First-principles data

1. CsCuMnSe2 (Cmme, #67): r2SCAN+rVV10 enthalpy of formation -0.94 eV per atom
2. NiPdCuAl (F-43m): DFT-r2SCAN enthalpy of formation -0.45 eV per atom
3. Ba3ZrOs2O9 (P6_3/mmc, #194): DFT-r2SCAN enthalpy of formation -2.52 eV per atom
4. ScZnGa2 (Cmcm, #63): DFT-r2SCAN enthalpy of formation -0.43 eV per atom
5. Sr2HgO2At2 (C2/m, #12): r2SCAN+rVV10 enthalpy of formation -1.89 eV per atom
6. AlSn4Sb5 (R3m): r2SCAN+rVV10 enthalpy of formation 0.07 eV per atom
7. Mo2NiB2 (P4/mbm, #127): DFT-r2SCAN enthalpy of formation -0.44 eV per atom
8. Zr4CrZn3 (P4/mmm, #123): DFT-r2SCAN enthalpy of formation -0.19 eV per atom
9. Ca3Ga2Ge4 (C2/m, #12): DFT-r2SCAN enthalpy of formation -0.55 eV per atom
10. YScFe4B4 (P4/mmm, #123): DFT-r2SCAN enthalpy of formation -0.41 eV per atom
11. Ni4Pd (Immm, #71): DFT-r2SCAN enthalpy of formation 0.04 eV per atom
12. NbV2Si (Cmcm, #63): DFT-r2SCAN enthalpy of formation -0.44 eV per atom
13. Ti4V3Ni5 (Amm2, #38): DFT-r2SCAN enthalpy of formation -0.28 eV per atom
14. ZrNbTe4 (C2/m, #12): r2SCAN+rVV10 enthalpy of formation -0.76 eV per atom
15. Ni2PtSi (I4/mcm): DFT-r2SCAN enthalpy of formation -0.49 eV per atom
16. BaSeS2 (C2/c, #15): r2SCAN+rVV10 enthalpy of formation -1.22 eV per atom
17. Cu2Cl3 (Cc, #9): DFT-r2SCAN enthalpy of formation -0.69 eV per atom
18. Zr4Rh (I4/m, #87): DFT-r2SCAN enthalpy of formation -0.34 eV per atom
19. Ni2FeGe (F-43m, #216): DFT-r2SCAN enthalpy of formation -0.09 eV per atom [lab value: Ni2FeGe (alloy, Pm-3m): formation enthalpy = -103.2 kJ/mol, or -0.2674 eV/atom (high-temperature direct reaction calorimetry)]
20. In2AlCrS6 (C2/c, #15): DFT-r2SCAN enthalpy of formation -0.91 eV per atom
21. MnInAlS4 (I-4, #82): DFT-r2SCAN enthalpy of formation -1.04 eV per atom
22. LaPtGe (P-6m2, #187): DFT-r2SCAN enthalpy of formation -1.18 eV per atom
23. ScNi5Sb (P4/mmm, #123): DFT-r2SCAN enthalpy of formation -0.21 eV per atom
24. Mg3In11 (Immm, #71): DFT-r2SCAN enthalpy of formation -0.01 eV per atom
25. Co3Rh4 (I4/mmm, #139): DFT-r2SCAN enthalpy of formation 0.04 eV per atom
26. Ca2VO4Br (Pbcm): DFT-r2SCAN enthalpy of formation -3.00 eV per atom
27. Mg2ScO2(BO3) (Pbam, #55): DFT-r2SCAN enthalpy of formation -3.16 eV per atom
28. MnPS (Pmn21): DFT-r2SCAN enthalpy of formation -0.54 eV per atom
29. ordered Ta0.5Nb0.5Mo (Fm-3m, #225): DFT-r2SCAN enthalpy of formation -0.16 eV per atom
30. CaCuP2O7 (P2_1/c, #14): r2SCAN+U enthalpy of formation -2.52 eV per atom
31. Na3Ce2ThTe6 (C2/m, #12): r2SCAN+rVV10 enthalpy of formation -1.48 eV per atom
32. NiCo5Te12 (C2/m): r2SCAN+rVV10 enthalpy of formation -0.18 eV per atom